With PET-OMAD-S (machine-learned potential), we obtain for TiFe (space group R-3m) a bulk modulus of 186 GPa. Calculations on FeAsTe (space group P21/c) with HISS (remark: without LO-TO splitting) yield a highest optical phonon frequency at Γ of 356 cm-1. With PBEsol on HSE06 bands + SOC, we obtain for ordered Ge0.25Si0.75 (space group Cmcm) an orientation-averaged electron mobility at 300 K of 909.3 cm²/Vs and a directionally averaged hole mobility at 300 K of 1005 cm²/Vs. Experimentally, unstrained GeS2 (I-42d) has a volume of 22.88 Å³/atom (diffraction). With rev-vdW-DF2, we obtain for GeS2 (space group I-42d) (+2.4% biaxial strain in the (110) plane) (remark: doubtful: it relaxed to a cell whose proportions differ from the given one's by over 8%) a volume per atom of 24.1 Å^3/atom.